Na2Si2O5 in Pna21 by r²SCAN -> bulk modulus 42 GPa
BiPbAu in F-43m by r²SCAN -> bulk modulus 63 GPa
Na2Pd4CdIn in P4/mmm by r²SCAN -> bulk modulus 92 GPa
La2AlRhO6 in R-3 by r²SCAN -> bulk modulus 197 GPa
Al2Cu2Ca in I4/mmm by r²SCAN -> bulk modulus 78 GPa
GaIrY in Pnma by r²SCAN -> bulk modulus 133 GPa
ferroelectric LiTaO3 in R3c by r²SCAN -> bulk modulus 133 GPa; vs measured: bulk modulus = 125.9 GPa (single crystal, 298 K, constant E, Reuss value from measured single-crystal elastic constants)
MgCN2 in R-3m by r²SCAN+rVV10 -> bulk modulus 109 GPa
HfO2 in P42/nmc by r²SCAN -> bulk modulus 201 GPa; vs measured: HfO2 (PbCl2 type, Pnma): bulk modulus = 340 GPa
K2NbO4H in Pc by r²SCAN -> bulk modulus 55 GPa
InB5O8(OH)2 in C2 by r²SCAN -> bulk modulus 197 GPa
NbPmO4 in C2/c by r²SCAN -> bulk modulus 133 GPa
GaInMg5 in C2/m by r²SCAN -> bulk modulus 47 GPa
ordered Mg0.5Hg0.5CO3 in R-3 by r²SCAN -> bulk modulus 106 GPa
hexagonal Li2O2 by r²SCAN -> bulk modulus 81 GPa; vs measured: bulk modulus = 94.77 GPa (powder, synchrotron XRD in a diamond anvil cell to 57 GPa)
ordered Cd0.5Zn0.5CO3 in P-1 by r²SCAN -> bulk modulus 118 GPa
NaTbMo2O8 in I-4 by r²SCAN -> bulk modulus 86 GPa
GeF2 in P2_12_12_1 by r²SCAN -> bulk modulus 13 GPa
high-temperature monoclinic BiPO4 by r²SCAN -> bulk modulus 61 GPa; vs measured: BiPO4 (monazite-type monoclinic (phase II), P21/c): bulk modulus = 101 GPa (300 K, high-pressure powder XRD)
NiMgF6 in R-3 by r²SCAN+U -> bulk modulus 46 GPa
AlLiH4 in Cmmm by r²SCAN -> bulk modulus 38 GPa
ThOs4P12 in Im-3 by r²SCAN -> bulk modulus 191 GPa
tetragonal CuZr2 by r²SCAN -> bulk modulus 114 GPa
SiB3N3H4 in C2 by r²SCAN+rVV10 -> bulk modulus 66 GPa
Li3(N3)2Cl in C2/m by r²SCAN+rVV10 -> bulk modulus 38 GPa
ScKP2O7 in R3 by r²SCAN -> bulk modulus 52 GPa
Zn12Ca in I4/mmm by r²SCAN -> bulk modulus 81 GPa
Na5H5O4 in Cm by r²SCAN -> bulk modulus 34 GPa
NaTi3N4 in Pmmm by r²SCAN -> bulk modulus 236 GPa
Gd3B2N3 in Cmmm by r²SCAN -> bulk modulus 168 GPa
PbPdF4 in I4/mcm by r²SCAN -> bulk modulus 75 GPa
Al5CuLi in P4/mmm by r²SCAN -> bulk modulus 82 GPa